Calculations on rutile OsO2 with DFT-PBEsol yield a bulk resistivity at room temperature of 30.3 μΩ·cm. In the lab, it shows a resistivity of 15 μΩ cm (295 K).
With DFT-PBEsol, we obtain for Al a bulk resistivity at room temperature of 2.4 μΩ·cm. When Al (Fm-3m) is measured, the resistivity is 2.65 μΩ cm (polycrystal, 293 K, handbook value).
Calculations on TiMo2CN2 (space group P-6m2) with DFT-PBEsol yield a bulk resistivity at room temperature of 27.0 μΩ·cm.
Calculations on Y2C (space group R-3m) with DFT-PBEsol yield a bulk resistivity at room temperature of 49.5 μΩ·cm. In the lab, it shows a resistivity of 446 μΩ cm (293 K).
Calculations on intermetallic AgAl (space group P3m1, No. 156) with DFT (r2SCAN) yield a bulk resistivity at room temperature of 8.9 μΩ·cm.
With DFT-PBEsol, we obtain for Ba (space group Im-3m, No. 229) (-1.2% uniaxial strain along [111]) a bulk resistivity at room temperature of 30.3 μΩ·cm. Experiment gives unstrained Ba (Im-3m) a resistivity of 36 μΩ cm (293 K, electrical conductivity).
With DFT (r2SCAN), we obtain for Lu (space group P6_3/mmc, No. 194) a bulk resistivity at room temperature of 51.3 μΩ·cm. When Lu (P63/mmc) is measured, the resistivity is 58.2 μΩ cm (hcp, 298 K).
Calculations on tungsten molybdenum boride (WMoB) (space group P3m1, No. 156) (on the lattice of WMoC) with DFT (r2SCAN) yield a bulk resistivity at room temperature of 10.7 μΩ·cm.
Calculations on body-centered cubic Rb (at 3 GPa) with DFT-PBEsol yield a bulk resistivity at room temperature of 5.6 μΩ·cm. Experimentally, Rb (bcc, Im-3m) at ambient pressure has a resistivity of 12.5 μΩ cm (293 K).
Calculations on intermetallic Pt2Al3 (space group P-3m1, No. 164) (+1% uniaxial strain along [0001]) with DFT-PBEsol yield a bulk resistivity at room temperature of 6.3 μΩ·cm.
Calculations on L12 YAl3 (space group Pm-3m, No. 221) with DFT-PBEsol yield a bulk resistivity at room temperature of 8.2 μΩ·cm.
With DFT-PBEsol, we obtain for CsCl-type PdCu (-1% uniaxial strain along [110]) a bulk resistivity at room temperature of 4.4 μΩ·cm. Experimentally, unstrained PdCu (Pm-3m) has a resistivity of 5.48 μΩ cm (polycrystal, 295 K, resistometry).